First-principles data

Fe2CoPtNi4 in Pmm2, +4.5% uniaxial strain along [010] by PBEsol → lattice constant a 3.514 Å, lattice constant b 3.768 Å, lattice constant c 6.918 Å, density 10.88 g/cm³, mean distance to the nearest neighbour 2.435 Å, shortest distance from Pt to its first shell of neighbours 2.525 Å
Ge₅Sn in I-4m2, no. 119, ε_[001] = -0.75%, uniaxial by PBE → density of states within about 0.2 eV of the Fermi level 0.058 states/eV per atom, energy relative to the unstrained cell 0.320 meV/atom, uniaxial stress, positive in tension -0.523 GPa
CsKTeCl6 in F-43m, +3% biaxial strain in the (111) plane by PBE → lattice constant a 10.71 Å, density 2.770 g/cm³, mean distance to the nearest neighbour 2.795 Å, shortest distance from Cs to its first shell of neighbours 3.721 Å, longest distance from Cs to its first shell of neighbours 3.849 Å, strain normal to the (111) plane -1.702 %
ordered ZnS₀.₅Te₀.₅ in P3m1, no. 156, at 1 GPa by PBE → volume 24 Å³ per atom
nickel oxide, sheet, lattice fixed to that of CuO by HSE06 → largest spin moment on one atom 0.926 μB
ZnSnO₂ in P4mm, no. 99 by PBE+D3(BJ) → lowest optical phonon at the zone centre (negative if imaginary) 144.5 cm⁻¹, mean electronic relative permittivity 6.173, long-wavelength refractive index (mean over directions) 2.485
rock-salt boron arsenide by revTPSS → density of states within about 0.2 eV of the Fermi level 0.380 states/eV per atom, mean Fermi velocity 12.69 10⁵ m/s, energy relative to the zinc blende structure 808.4 meV/atom
Cu2Al2Se3Te in C2, +1.6% uniaxial strain along [100] by PET-OMAD-S (machine-learned potential) → volume 23 Å³ per atom
InLiO in P-42m by LDA (remark: doubtful: it includes the strain energy of another functional's geometry) → energy of formation -1.1 eV per atom
ordered Ge₀.₅Si₂Sn₀.₅C₂ in P3m1, no. 156, biaxial ε∥ = -0.75%, (0001) plane by GFN1-xTB (tight binding) → density of states within about 0.2 eV of the Fermi level 0.299 states/eV per atom, energy relative to the unstrained cell 1.885 meV/atom, mean in-plane stress, positive in tension -2.961 GPa
CrMnB₈ in C2/m, no. 12, biaxial ε∥ = +1.5%, (001) plane by MACE-MPA-0 (machine-learned potential) → energy relative to the unstrained cell 5.709 meV/atom, mean in-plane stress, positive in tension 8.002 GPa
PdNiGe₂ in Pmn2₁, no. 31, ε_[001] = +4.5%, uniaxial by PBEsol → lattice constant a 3.358 Å, lattice constant b 5.601 Å, lattice constant c 6.260 Å, density 8.754 g/cm³, mean distance to the nearest neighbour 2.418 Å, shortest distance from Ni to its first shell of neighbours 2.425 Å
NiFe in Fmmm, no. 69 by LAK → net moment 1.8 μB per atom [experimental value: Fe0.5Ni0.5 (alloy, Fm-3m): saturation moment per atom 1.65 μB (magnetisation)]
cubic zirconia in Fm-3m, no. 225 by HSE06@PBE → calculated smallest direct gap 5.776 eV [experimental value: ZrO2 (monoclinic, P21/c): smallest direct gap 5.3 eV (electron energy loss spectroscopy)]
NbWMo₂S₈ in Pmm2, no. 25 by GFN1-xTB (tight binding) (remark: doubtful: it relaxed to a cell whose proportions differ from the given one's by over 8%; without LO-TO splitting) → top optical phonon 407 cm⁻¹
GeSi₂N₄ in P2₁/m, no. 11, biaxial ε∥ = +2%, (001) plane by r2SCAN → calculated smallest direct gap 4.465 eV
ordered Ga₀.₅Al₀.₅N in P3m1, no. 156, biaxial ε∥ = +2%, (0001) plane by PBE+D3 → energy relative to the unstrained cell 11.35 meV/atom, mean in-plane stress, positive in tension 8.099 GPa
SiSn in Cm, -0.75% uniaxial strain along [010] by PBE → volume 27 Å³ per atom
orthorhombic perovskite rubidium niobate by GW (G0W0 from LDA) → calculated smallest direct gap 4.530 eV
Sb₃B₅N₈ in P3m1, no. 156 by r²SCAN+D3(BJ)-ATM+SOC (remark: doubtful: it includes the strain energy of another functional's geometry) → energy of formation 0.1 eV per atom
Sc₃Al₂BN₆ in P3m1, no. 156 by rSCAN → volume 12 Å³ per atom
indium monosulfide in P6₃/mmc, no. 194 by SCAN (remark: doubtful: it includes the strain energy of another functional's geometry) → energy of formation -0.7 eV per atom [experimental value: InS (Pnnm): formation enthalpy -133.9 kJ/mol (298 K)]
δ-AuSn in P63/mmc, +1% uniaxial strain along [11-20] by PET-MAD-S 1.6 (machine-learned potential) → volume 23 Å³ per atom [experimental value: unstrained AuSn (P63/mmc): volume 22.35 Å³/atom (diffraction)]
BiTaC₂ in P6₃mc, no. 186, lattice fixed to that of BiVC₂ by r²SCAN+D3(BJ) → hole mass (harmonic mean over directions) 0.359 m_e